| compound | space group | case | expt. | method | result |
|---|---|---|---|---|---|
| NbMoSe₂S₂ | P3m1 | 40% unlike-species pairs, P3m1 ordering | - | PBE+D3(BJ) | electronic DOS in a window of about ±0.4 eV centered on the Fermi energy 0.378 states/eV per atom |
| LaYO3 | P3m1 | - | - | GGA-PBEsol | theoretical Eg^dir 3.706 eV |
| HfVSiGe | Cm | - | - | PET-OMAD-S (machine-learned potential) | compression modulus 135 GPa |
| Ge3N2O3 | Cmc21 | - | - | r²SCAN | ρ 5.655 g/cm3; mean nearest-neighbour distance 1.857 Å; a 3.516 Å; unit-cell edge length b 9.800 Å; cell parameter along the c axis 10.02 Å; average distance from the Ge site to its 6 nearest neighbors 1.990 Å |
| CuFeV4O12 | C2 | - | - | PBE+U | E_form -2.09 eV/atom |
| Ta-Co compound TaCo₃ | R-3m | uniaxial strain ε = +1.5% along [0001] | unstrained TaCo3 (R-3m): volume = 12.21 Å³/atom (diffraction) | MACE-MPA-0 (machine-learned potential) | atomic volume 12.3 Å3/atom |
| lanthanum yttrium phosphide LaY₄P₅ | R-3m | - | - | HSEsol | theoretical band gap 0.00 eV |
| inverse perovskite Ba₃PbO | - | (001) biaxial strain, ε = -2.4% | - | MACE-MPA-0 (machine-learned potential) | energy relative to the unstrained structure 9.137 meV atom⁻¹; average in-plane stress (tensile positive) -1.897 GPa |
| Ag-Ni-In compound Ag₃Ni₂In | P-6m2 | (0001) biaxial strain, ε = -1% | - | r²SCAN | electronic DOS in a window of about ±0.2 eV centered on the Fermi energy 0.583 states/eV per atom; average in-plane stress (tensile positive) -1.969 GPa |
| scandium tantalum oxide ScTaO₄ | Cmmm | (100) biaxial strain, ε = -2% | - | GGA-PBEsol | static dielectric constant ε0 39.2 |
| tungsten silicide WSi | Cmmm | - | - | GGA-PBEsol | electronic DOS in a window of about ±0.2 eV centered on the Fermi energy 0.578 states/eV per atom; average Fermi velocity 8.122 10⁵ m/s; Hill shear modulus 85.17 GPa; Young's modulus (Voigt–Reuss–Hill average) 228.0 GPa |
| MgMnTi4O8 | F-43m | - | - | GGA-PBEsol | E_form -2.76 eV/atom |